Calculated properties

Within DFT (LDA), C₁₀H₄N₄S₄ (P2₁/c, No. 14) (P = 6 GPa) is found to have a computed band gap of 1.37 eV. In experiments on C10H4N4S4 (P21/c) at ambient pressure, the optical gap is 2.61 eV (powder, diffuse reflectance).